Calculated properties

1. Sc5SbSe5, (100) slab, about 12 Å thick (on the ordered crystal's own axes), with Al for the outermost Sc: vdW-DF2 DOS near EF (about ±0.2 eV) 0.236 states/eV per atom
2. CaRhSi (P4/nmm), In substituting for Si, 1 in 8: DFT-r2SCAN substitution energy 0.89 eV
3. BaNbNiAs2 (No. 119), neutral point defect Ni_{i}, 25-atom cell, from the pure elements: DFT-PBEsol ΔEf -0.26 eV
4. hcp Co (P63/mmc): DFT-PBEsol DOS near EF (about ±0.4 eV) 1.000 states/eV per atom, spin polarisation near the Fermi level -43.17 %, max. atomic spin moment ms 1.622 μB [experimental value: ordered moment 1.71 μB (powder, for Co)]